[r2SCAN] In2PAs (space group Pmn21), (110) surface, 8.2 Å film: electron affinity = 4.04 eV
[r2SCAN] AuBaS₃Sc (space group Cmcm): lattice constant a = 3.989 Å, lattice constant b = 13.65 Å, lattice constant c = 10.09 Å
[HSE06] IrMoRu₅W (space group Amm2): calculated band gap = 0.00 eV
[HISS] Se₂Ti (001) surface (space group Fd3̄m), 7.5 Å thick layer: calculated smallest direct gap = 0.786 eV; vs measured: Se2Ti (P-3c1): band gap = 0.15 eV (film, 1 layer, 10 K, ARPES)